1. CoRh in P-6m2: PBE Debye temperature (elastic) 463.1 K
2. ordered NiAs0.5Sb0.5 in P-6m2, at 4 GPa: SCAN computed band-gap energy 0.00 eV
3. Sn2HfTiO6 in Amm2, on the lattice of Pb2HfTiO6: PBEsol electron effective mass 0.97 m_0
4. ordered W0.75Mo0.25Si2 in C2/m, under biaxial strain of -1.5% in the (001) plane: PBEsol mean atomic volume 13.0 Å³ per atom
5. CuTe2I in P21/c, sheared by +6.75% between the [001] and [010] axes: r2SCAN+D3(BJ) mean NN distance 2.555 Å, minimum distance from Cu to its nearest neighbors 2.533 Å, longest Cu bond length in the first coordination shell 2.654 Å
6. Al3Pd2La in P6/mmm: PET-OMat-S (machine-learned potential) mean atomic volume 18.8 Å³ per atom [expt.: volume = 18.51 Å³/atom (diffraction)]
7. ScPb2TaO6 in Pmm2, +2% uniaxial strain along [001]: MACE-MPA-0 (machine-learned potential) strain energy 0.990 meV per atom, axial stress under uniaxial loading (tensile positive) 1.006 GPa
8. Nb2AlLuO8 in Cm: PBE mean atomic volume 13.7 Å³ per atom
9. Al3Ag5 in C2, lattice parameters set to Mg5Al3 values: PBEsol (remark: doubtful) density of states within about 0.2 eV of the Fermi energy 0.382 states/eV per atom
10. SnSeTe in R3m: rev-vdW-DF2 mean atomic volume 29.3 Å³ per atom
11. MnFeNi in P3m1: PET-OMat-S (machine-learned potential) bulk modulus 108 GPa
12. ordered SrHf0.5Ti0.5O3 in I4/m: MACE-MPA-0 (machine-learned potential) mean atomic volume 13.1 Å³ per atom